First-principles data

| Formula | Space group | System | experiment | Theory | Remark | Result |
|---|---|---|---|---|---|---|
| C2 Si1 Sn1 | P6$_{3}$mc | -2.4% biaxial strain in the (0001) plane, other dimensions held | - | HSE06@PBE | - | computed VBM–CBM gap 1.79 eV |
| Al1 Ge1 N1 Ti1 | P-6m2 | - | - | LDA | doubtful: it includes the strain energy of another functional's geometry | E$_{f}$ -0.49 eV per atom |
| W-Mo compound WMo | Cmmm | +2% biaxial strain in the (010) plane, other dimensions held | - | PET-OMat-S (machine-learned potential) | without LO-TO splitting | highest-frequency Γ mode without LO–TO splitting 219 cm⁻¹ |
| Bi$_{2}$CuO$_{4}$ (bismuth copper oxide) | I4/mmm | - | Bi2CuO4 (P4/ncc): volume 14.96 Å³/atom (2 K, diffraction) | r²SCAN+D3(BJ) | - | mean atomic volume 13.6 Å³/atom |
| Y$_{2}$CdSe$_{4}$ (yttrium cadmium selenide) | P3m1 | at 0.5 GPa | - | B3LYP | - | computed VBM–CBM gap 1.45 eV |
| HfZrCoP (hafnium zirconium cobalt phosphide) | P2$_{1}$/m | - | - | MACE-MPA-0 (machine-learned potential) | - | E$_{f}$ -0.94 eV per atom |
| LuScAl$_{2}$O$_{6}$ (lutetium scandium aluminum oxide) | P2$_{1}$/c | - | - | SevenNet-0+D3(BJ) (machine-learned potential) | - | mean atomic volume 11.0 Å³/atom |
| Na$_{2}$PdC$_{2}$ (sodium palladium carbide) | P-3m1 | -2% biaxial strain in the (0001) plane | - | PBEsol | - | electron effective mass m* 0.20 mₑ |
| Cs$_{5}$RbMn$_{2}$O$_{5}$ (cesium rubidium manganese oxide) | Cm | - | - | PBE+U | - | magnetic moment per atom 0.00 μB per atom |
| L12 Fe$_{3}$Al | - | - | - | PET-OMat-S (machine-learned potential) | - | mean atomic volume 12.2 Å³/atom |
| TaMoSe$_{4}$ (tantalum molybdenum selenide) | P-6m2 | -0.75% biaxial strain in the (0001) plane | - | vdW-DF-cx | - | DOS near E$_{F}$ (about ±0.2 eV) 0.437 states/eV per atom |
| BaSrTi$_{2}$O$_{6}$ (barium strontium titanium oxide) | Pm | at 6 GPa | - | PBE | - | maximum distance from Ba to its first-shell neighbors 2.906 Å; volumetric change -4.613 % |